{"compound": "ordered In₀.₅Ga₀.₅N", "space_group": "P3m1, trigonal", "system": "[1-100] axis strained by -4.5%, remaining dimensions unchanged", "method": "MACE-MPA-0 (machine-learned potential)", "lowest optical phonon at the zone centre (negative if imaginary) [cm⁻¹]": 99.45}
{"compound": "ordered W₀.₇₅Mo₀.₂₅O₃", "space_group": "Pmm2, orthorhombic", "system": "uniaxially strained by +1.5% along [001]", "method": "PET-OMat-S (machine-learned potential)", "volume [Å³ per atom]": 14.4}
{"compound": "rhombohedral tungsten(IV) sulfide", "system": "-1% biaxial strain parallel to (10-10)", "method": "PBE+D3(BJ)", "energy relative to the unstrained cell [meV/atom]": 1.807, "mean in-plane stress, positive in tension [GPa]": -1.708}
{"compound": "Co₅Pt₄Fe₂Mn", "space_group": "Pmmm, orthorhombic", "method": "SevenNet-l3i5 (machine-learned potential)", "formation energy [eV per atom]": -0.15}
{"compound": "Co2InCrO5", "space_group": "P63/mmc", "method": "PBE+U", "formation energy [eV per atom]": -1.63}
{"compound": "MgSrGe", "space_group": "F-43m, cubic", "method": "SevenNet-l3i5 (machine-learned potential)", "remark": "without LO-TO splitting", "highest zone-center phonon frequency [cm⁻¹]": 178}
{"compound": "ZnFe₃Na₄As₄", "space_group": "Pmm2, orthorhombic", "system": "[100] axis strained by +1%, remaining dimensions unchanged", "method": "GGA-PBE", "density of states within about 0.4 eV of the Fermi level [states/eV per atom]": 0.631, "spin polarisation near the Fermi level [%]": -31.46, "largest spin moment on one atom [μB]": 2.583, "energy relative to the unstrained cell [meV/atom]": 0.376, "uniaxial stress, positive in tension [GPa]": 0.653}
{"compound": "TaMg₇", "space_group": "Fm-3m, cubic", "method": "MACE-MPA-0 (machine-learned potential)", "lowest optical phonon at the zone centre (negative if imaginary) [cm⁻¹]": 87.68}
{"compound": "ordered Ge₀.₅Si₀.₅O₂", "space_group": "Cmmm, orthorhombic", "system": "-2% biaxial strain parallel to (100)", "method": "RPBE", "volume [Å³ per atom]": 8.8}
{"compound": "Al₂Ge₄O₁₁", "space_group": "P-1, triclinic", "system": "uniaxially strained by -1% along [010]", "method": "HSE06@PBE", "theoretical smallest direct gap [eV]": 4.199}
{"compound": "PtSnS₄", "space_group": "C2/m, monoclinic", "method": "optB88-vdW", "lowest optical phonon at the zone centre (negative if imaginary) [cm⁻¹]": 93.52}
{"compound": "ordered Ga₀.₅Sc₀.₅N", "space_group": "P-4m2, tetragonal", "method": "PET-OMAD-S (machine-learned potential)", "volume [Å³ per atom]": 12.8}
{"compound": "SrPbRu2O6", "space_group": "I-42m", "system": "+1% biaxial strain in the (110) plane", "method": "GGA-PBEsol", "volume [Å³ per atom]": 12.1}
{"compound": "Al4Se3S", "space_group": "P3m1", "method": "PET-OMAD-S+D3(BJ) (machine-learned potential)", "bulk modulus [GPa]": 38}
{"compound": "InScYN₃", "space_group": "Imm2, orthorhombic", "method": "PET-OMat-S+D3(BJ) (machine-learned potential)", "shear modulus (Hill average) [GPa]": 103.2, "Young's modulus (Hill average) [GPa]": 258.1, "Poisson's ratio (Hill average)": 0.251, "longitudinal speed of sound in a polycrystal [km/s]": 7.025, "transverse speed of sound in a polycrystal [km/s]": 4.052, "elastic Debye temperature [K]": 572.6}
{"compound": "CdZn3O4", "space_group": "Amm2", "system": "+1% biaxial strain in the (001) plane", "method": "HSE06@PBE", "theoretical smallest direct gap [eV]": 1.752, "experiment": "CdZn3O4 (alloy, P63mc): band gap = 2.46 eV (film, near-band-edge luminescence)"}
{"compound": "AlGaPd₈Y₂", "space_group": "Cmmm, orthorhombic", "method": "PET-OMat-S (machine-learned potential)", "shear modulus (Hill average) [GPa]": 44.82, "Young's modulus (Hill average) [GPa]": 120.3}
{"compound": "TiZrSr₂O₆", "space_group": "I4/m, tetragonal", "method": "HSE", "theoretical smallest direct gap [eV]": 4.136}
{"compound": "cubic tricesium antimonide", "space_group": "Fm-3m, cubic", "system": "[110] axis strained by -3%, remaining dimensions unchanged", "method": "PBE+rVV10L", "mean electron effective mass [electron masses]": 0.15}
{"compound": "GeBiSbTe₄", "space_group": "I-4m2, tetragonal", "method": "GGA-PBE", "lattice constant a [Å]": 6.178, "lattice constant c [Å]": 12.28, "density [g/cm³]": 6.472, "mean distance to the nearest neighbour [Å]": 3.038}
{"compound": "PtCuAl4", "space_group": "P4/mmm", "method": "GGA-PBEsol", "density of states within about 0.2 eV of the Fermi level [states/eV per atom]": 0.358}
{"compound": "NiPdGeSi", "space_group": "P2₁/m, monoclinic", "method": "GGA-PBEsol", "volume [Å³ per atom]": 13.9}
{"compound": "monoclinic InSe", "space_group": "C2/m", "method": "LDA (VWN)", "remark": "doubtful: it includes the strain energy of another functional's geometry", "energy relative to the P-6m2 structure [meV/atom]": 2.99}
{"compound": "Cu3Al2S6", "space_group": "R3", "method": "SevenNet-l3i5 (machine-learned potential)", "shear modulus (Hill average) [GPa]": 17.64, "Young's modulus (Hill average) [GPa]": 46.91, "elastic constant C11 [GPa]": 66.43, "elastic constant C12 [GPa]": 32.34, "elastic constant C13 [GPa]": 31.86, "elastic constant C33 [GPa]": 92.33}
{"compound": "NaMoS3", "space_group": "Pm-3m", "system": "at 1.5 GPa", "method": "LDA", "theoretical band gap [eV]": 0.00}
{"compound": "TaLaBa₂O₆", "space_group": "R-3, rhombohedral", "system": "+3% biaxial strain parallel to (0001)", "method": "PET-OMAD-S (machine-learned potential)", "lowest optical phonon at the zone centre (negative if imaginary) [cm⁻¹]": 79.70}
{"compound": "PbSi9", "space_group": "I-4", "method": "GGA-PBE", "elastic Debye temperature [K]": 463.3}
{"compound": "ordered Hf₀.₅Zr₀.₅O₂", "space_group": "Cmmm, orthorhombic", "method": "SevenNet-0 (machine-learned potential)", "formation energy [eV per atom]": -3.45}
{"compound": "Al₂CoNb", "space_group": "I-4m2, tetragonal", "method": "MACE-MPA-0 (machine-learned potential)", "elastic constant C44 [GPa]": 47.38, "Poisson's ratio (Hill average)": 0.401}
{"compound": "ordered Cd₀.₅Zn₀.₅S", "space_group": "Cm, monoclinic", "system": "uniaxially strained by +0.5% along [001]", "method": "Stillinger-Weber (force field)", "energy relative to the unstrained cell [meV/atom]": 0.159, "uniaxial stress, positive in tension [GPa]": 0.443}
{"compound": "TiCaBaO₄", "space_group": "I4mm, tetragonal", "method": "MACE-MPA-0 (machine-learned potential)", "formation energy [eV per atom]": -3.10}
{"compound": "MgZn3O4", "space_group": "R3m", "system": "+2% uniaxial strain along [1-100]", "method": "PET-OMat-S (machine-learned potential)", "energy relative to the unstrained cell [meV/atom]": 1.919, "uniaxial stress, positive in tension [GPa]": 2.557}